Formula, Space group, System, experimental value, Functional, Remark, Calculated min. direct gap [eV]
anti-bixbyite Be3P2, -, -, -, HSE06, -, 1.483
tetragonal SnPbSe2, No. 99, -, -, rev-vdW-DF2, doubtful: the gap is so narrow that the bands may be crossed or inverted, 0.487
rhombohedral GaInS3, No. 148, [0001] axis strained uniaxially by -1.5%, unstrained GaInS3 (P61): band gap = 2.73 eV (imaging spectroscopic ellipsometry), HSE06@PBE, -, 1.365
SnGeO4, Cmmm, -, -, PBE0, -, 3.559